Simulation summary

We ran MS2 on GeF2 (Pnma) (+1.5% biaxial strain in the (001) plane) and found that its calculated lowest direct band-gap energy E_dir is 4.593 eV.

When tetragonal Mg5ZnSe6 (P4/mmm, #123) is calculated with PBE+U+D3(BJ), the volume is 19.7 Å3/atom.

When dhcp silver (+2.4% isotropic strain within the (0001) plane) is calculated with GGA-PBEsol (remark: doubtful), the energy difference ΔE with respect to the unstrained lattice is 10.43 meV/atom.

When vacancy-ordered double perovskite rubidium hexachlorotellurate (under biaxial strain of -3.6% in the (001) plane, other dimensions fixed) is calculated with GGA-PBE, the CBM effective mass is 0.59 mₑ.

We ran GGA-PBE on SOD-magnesium oxide (-3% isotropic strain within the (001) plane) and found that its energy difference ΔE with respect to the unstrained lattice is 18.52 meV/atom and its average in-plane normal stress (+ tensile, − compressive) is -6.733 GPa.

We ran HSE06@PBE on Al4P3As (Amm2) (+1% biaxial strain in the (001) plane) and found that its calculated lowest direct band-gap energy E_dir is 2.104 eV.

When orthorhombic aluminum tantalate (AlTaO4) (Cmc21, #36) (-1.5% isotropic strain within the (001) plane) is calculated with PET-OMat-S (machine-learned potential), the volume is 12.1 Å3/atom. As measured, unstrained AlTaO4 (C2/m) has a volume of 11.73 Å³/atom (diffraction).

When tetragonal BaLiTeF (P4/nmm, #129) (-0.8% isotropic strain within the (110) plane) is calculated with PBE0@PBE, the calculated lowest direct band-gap energy E_dir is 4.045 eV.

When orthorhombic tantalum pentoxide (Ta2O5) (Pmmn, #59) is calculated with r²SCAN, the θ_D^el is 405.8 K.

When cubic thorium dodecaboride (ThB12) (Fm-3m, #225) (-1.2% isotropic strain within the (111) plane) is calculated with r²SCAN, the unit cell dimension a is 7.545 Å, the ρ_calc is 5.595 g/cm³, the mean distance to the closest neighbouring atom is 1.817 Å, the minimum first-shell coordination distance d_min of B is 1.724 Å, the first-shell B bond distance (max.) is 1.806 Å and the strain component in the direction normal to (111) is 0.283 %. Experimentally, unstrained ThB12 (fcc, Fm-3m) has a = 7.612 Å.

When cubic Hf2Cu (Fd-3m, #227) is calculated with RPBE, the N(E) within ~0.2 eV of E_F is 0.906 states/eV per atom.

When monoclinic Co6HfZr2Si6 (C2/m, #12) (uniaxially strained by +1.5% along [100]) is calculated with GGA-PBE, the N(E) within ~0.4 eV of E_F is 0.584 states/eV per atom, the energy difference ΔE with respect to the unstrained lattice is 2.429 meV/atom and the longitudinal stress in uniaxial tension (+) or compression (−) is 3.905 GPa.

When trigonal TaAlN2 (P-3m1, #164) is calculated with MACE-MPA-0 (machine-learned potential), the elastic modulus C44 is 106.3 GPa, the Poisson's ratio (Hill) is 0.262, the longitudinal wave speed c_L in a polycrystal is 6.838 km s⁻¹, the S-wave velocity of the polycrystalline material is 3.884 km s⁻¹ and the θ_D^el is 601.1 K.

We ran rSCAN on TaAs (P-6m2) (-3% biaxial strain in the (0001) plane) and found that its volume is 16.7 Å3/atom.

We ran MACE-MPA-0 (machine-learned potential) on cubic strontium fluoride (under biaxial strain of +2.4% in the (110) plane, other dimensions fixed) and found that its energy difference ΔE with respect to the unstrained lattice is 8.507 meV/atom and its average in-plane normal stress (+ tensile, − compressive) is 3.144 GPa.

We ran Stillinger-Weber (force field) on trigonal Cd4SSeTe2 (P3m1, #156) (+1.5% isotropic strain within the (0001) plane) and found that its volume is 30.5 Å3/atom.

We ran PET-OMat-S+D3(BJ) (machine-learned potential) on monoclinic In2Ga2AsSb3 (Cm, #8) and found that its bulk modulus K is 48 GPa.

We ran r²SCAN on ε-indium monoselenide (-1.6% isotropic strain within the (0001) plane) and found that its calculated lowest direct band-gap energy E_dir is 1.000 eV. In the lab, unstrained InSe (P-6m2) shows a band gap of 1.31 eV (4 K, near-band-edge photoluminescence peak).

We ran r²SCAN on orthorhombic Ga2AlN3 (Imm2, #44) (uniaxially strained by +1% along [010]) and found that its lowest q = 0 optical phonon frequency ν_opt (minus sign if imaginary) is 181.8 cm-1, its relative permittivity ε_r (electronic contribution, averaged over directions) is 5.023 and its n_avg (long-wavelength limit, mean over directions) is 2.241.

When monoclinic V3PtSi4 (Pm, #6) is calculated with GGA-PBEsol, the N(E) within ~0.2 eV of E_F is 0.878 states/eV per atom, the spin polarisation of the electronic states near the Fermi level is 6.83 % and the largest local spin magnetic moment μ_spin is 0.438 μB.

When rhombohedral AgInGe2O6 (R-3, #148) is calculated with SevenNet-0 (machine-learned potential), the volume is 14.5 Å3/atom.

When ZnNaAgSnSe4 (C2) (at 2 GPa) is calculated with GGA-PBE, the volume is 24.8 Å3/atom.

We ran r2SCAN+rVV10 on trigonal Re2SSe3 (P3m1, #156) and found that its N(E) within ~0.2 eV of E_F is 0.712 states/eV per atom.

We ran DFT-LDA on cubic Cs2TlNiF6 (Fm-3m, #225) and found that its N(E) within ~0.2 eV of E_F is 0.228 states/eV per atom, its spin polarisation of the electronic states near the Fermi level is 99.98 % and its largest local spin magnetic moment μ_spin is 0.883 μB.